DFT results

compound & symmetry & system & theory & remark & calculated bandgap energy [eV] & observed \\
\hline
thiourea (CH$_4$N$_2$S) & Pnma, No. 62 & - & DD-RSH-CAM & - & 6.30 & - \\
C40 TaSi$_2$ & - & +2% strain along the [11$\bar{2}$0] axis, no transverse cell relaxation & DFT (r2SCAN) & - & 0.00 & unstrained TaSi2 (P6422): band gap 0 eV (a metal, no gap) \\
rhombohedral Ba$_2$SrIn$_3$Ge$_3$H$_3$ & R3, No. 146 & - & HSE12 & - & 1.09 & - \\
monoclinic SiSe$_2$ & C2/c, No. 15 & - & hybrid DFT (HSE06) & - & 1.69 & SiSe2 (phase not stated): band gap 2.4 eV \\
monoclinic LaAlTeSe & Pm, No. 6 & [010] axis strained uniaxially by -2.25% & DFT-LDA & doubtful: the gap is so narrow that the bands may be crossed or inverted & 0.10 & - \\
zinc-blende MgSe & - & under +3.38% shear between [001] and [110] & hybrid DFT (HSE06) & - & 3.49 & unstrained MgSe (zinc blende, F-43m): band gap 4.05 eV (300 K) \\
CsLaSn2O6 & P4/mmm & -1.5% uniaxial strain along [001], other dimensions held & BLYP & - & 0.98 & - \\
monoclinic Pd$_3$Mn$_7$ & C2/m, No. 12 & with the lattice vectors of Pd$_3$Ni$_7$ & HSE03 & - & 0.00 & - \\
cubic BeZn$_3$Se$_4$ & P$\bar{4}$3m, No. 215 & [001] axis strained uniaxially by +1.5% & DD-r2SCANH & - & 3.32 & - \\
orthorhombic Cu$_4$ZnHgSn$_2$Se$_4$Te$_4$ & Amm2, No. 38 & - & vdW-DF2 & - & 0.00 & - \\
monoclinic AgAuGeO$_2$ & C2/c, No. 15 & - & B1WC & - & 1.71 & - \\
orthorhombic MoRu$_3$ & Pmm2, No. 25 & [010] axis strained uniaxially by +1% & SCAN & - & 0.00 & - \\
monoclinic Sn$_2$Cu$_5$S$_7$ & C2, No. 5 & biaxial ε$_∥$ = +2.4%, (100) plane & hybrid DFT (HSE06) & - & 0.00 & Sn2Cu5S7 (C2): optical gap 1.45 eV (film, direct, p-type, 5.3e20 cm-3 holes, Tauc plot) \\
CdI2-type HfSe$_2$ & - & [0001] axis strained uniaxially by +3% & MN12-SX & - & 1.32 & unstrained HfSe2 (P-3m1): band gap 1.13 eV \\
rhombohedral Rb$_3$SbF$_6$ & R3, No. 146 & - & DFT (PBEsol) & - & 4.33 & - \\
cubic Li & Fm$\bar{3}$m, No. 225 & - & GW (G0W0@PBE) & - & 0.00 & Li (phase not stated): band gap 0 eV (a metal, no gap) \\
Mn3As & Cmcm & - & PBEsol+DMFT & not the ground state & 0.00 & - \\
HfRh5 & Cmmm & +1% biaxial strain in the (001) plane & DFT (PBEsol) & - & 0.00 & - \\
orthorhombic Cs$_2$UO$_4$ & Cmmm, No. 65 & - & hybrid DFT (HSE06) & - & 3.92 & - \\
triclinic C$_2$H$_7$N$_3$O$_2$ & P$\bar{1}$, No. 2 & biaxial ε$_∥$ = -2.4%, (010) plane & rVV10 & - & 3.38 & - \\
trigonal Zr$_3$Pt$_2$S$_7$Se$_3$ & P3m1, No. 156 & - & HSE06+D3 & - & 0.52 & - \\
monoclinic Sr$_2$ZrNbO$_6$ & C2/m, No. 12 & - & hybrid DFT (HSE06) & doubtful: a missing or small moment may come from starting with too little spin, or none & 0.00 & - \\
tetragonal U$_3$Si & - & - & HSE12 & - & 0.00 & band gap 0 eV (metallic, no gap) \\
Si3CS8 & C2 & - & DD-PBE0 & - & 3.77 & - \\